With LDA, we obtain for MoSi2-type Ti2Pd [I4/mmm] (-4.5% biaxial strain in the (100) plane) a density of states within about 0.2 eV of the Fermi level of 0.812 states/eV per atom, a mean Fermi velocity of 3.464 10⁵ m/s, an energy relative to the unstrained cell of 39.91 meV/atom and a mean in-plane stress, positive in tension of -7.165 GPa. With HSE06, we obtain for cubic Mo [Fd-3m] a density of states within about 0.2 eV of the Fermi level of 0.933 states/eV per atom. Calculations on β-NbNO with PBEsol yield a theoretical smallest direct gap of 1.696 eV. In experiments on NbNO (P21/c), the band gap is 2.1 eV (film). Calculations on tetragonal AlInBeSe4 [I-4] with PBEsol yield an elastic Debye temperature of 271.1 K. Calculations on GaAl3P2Sb2 [Cm] with r2SCAN yield a formation energy of -0.42 eV/atom. With PET-OMat-S (machine-learned potential), we obtain for tetragonal Na2Cs2STe [P4mm] a volume of 36.3 Å³/atom. Calculations on BeNa2SiSe4 [I-4] with PBEsol yield a mean electron effective mass of 0.23 m_e. With PET-OMat-S (machine-learned potential), we obtain for Na3Sr3Zn3Bi2As [Imm2] a transverse speed of sound in a polycrystal of 1.712 km/s and an elastic Debye temperature of 185.2 K.